Ba4BiIr3O12 (C2/m): calculated and measured properties

Volume. Calculations give 15.03 Å³/atom with r2SCAN meta-GGA. Experiment gives 15.07 Å³/atom (298 K, diffraction).